Calculated properties

KNaNbOF5 (space group P4/nmm)
functional: DFT (r2SCAN)
mean atomic volume: 16.6 Å3/atom
measured: KNaNbOF5 (Pna21): volume = 15.75 Å³/atom (153 K, diffraction)

ZnSnF4 (space group P-1)
functional: hybrid DFT (HSE06)
mean atomic volume: 14.3 Å3/atom

BiBr2Cl (space group C2/m)
functional: HSE06+D3
mean atomic volume: 33.1 Å3/atom

Ti2N (space group Fd-3m)
functional: DFT (r2SCAN)
mean atomic volume: 12.3 Å3/atom
measured: Ti2N (I41/amd): volume = 12.58 Å³/atom (diffraction)

Zr4N5 (space group I4/m)
functional: DFT (r2SCAN)
mean atomic volume: 13.1 Å3/atom

ZrNb2N2 (space group R-3m)
functional: DFT (r2SCAN)
mean atomic volume: 13.0 Å3/atom

Sc5Pd2Al3 (space group Cmcm)
functional: DFT (r2SCAN)
mean atomic volume: 20.4 Å3/atom

perovskite TlCrO3
functional: r2SCAN+U
mean atomic volume: 11.1 Å3/atom

KGaH4 (space group Pnma)
functional: DFT (r2SCAN)
mean atomic volume: 14.8 Å3/atom
measured: volume = 15.26 Å³/atom (diffraction)

MgTi2O4 (space group P41)
functional: r2SCAN+U
mean atomic volume: 11.2 Å3/atom

Ag3SbO4 (space group P4122)
functional: DFT (r2SCAN)
mean atomic volume: 13.9 Å3/atom

ErO(NO3) (space group Aem2)
functional: DFT (r2SCAN)
mean atomic volume: 12.5 Å3/atom

Tl2CdGeTe4 (space group I-42m)
functional: hybrid DFT (HSE06)
mean atomic volume: 32.9 Å3/atom
measured: volume = 31.08 Å³/atom (175 K, diffraction)

spinel HgIn2S4
functional: r2SCAN+rVV10
mean atomic volume: 23.1 Å3/atom
measured: volume = 22.57 Å³/atom (diffraction)

Ca2Ni3O8 (space group C2/m)
functional: DFT (r2SCAN)
mean atomic volume: 11.1 Å3/atom

Sn2Sb2Se5 (space group P-3m1)
functional: r2SCAN+rVV10
mean atomic volume: 27.0 Å3/atom